Computed values

orthorhombic AgCNS (space group Pnnm), -1.5% equibiaxial strain in (001) by r²SCAN (remark: without LO-TO splitting) -> highest phonon wavenumber at q = 0 (without LO–TO splitting) 2178 cm^-1; vs experiment: unstrained AgCNS (C2/c): highest zone-centre phonon 2150 cm⁻¹ (powder, Raman)
SrSn2TeS2 (space group C2) by r²SCAN (remark: doubtful) -> isotropically averaged refractive index n(λ → ∞) 4.198
rhombohedral GaCu2Ba (space group R-3m) by MS-B86bl -> E_form -0.2 eV/atom
monoclinic AgYSe2 (space group C2) by r²SCAN -> calculated min. direct gap 2.356 eV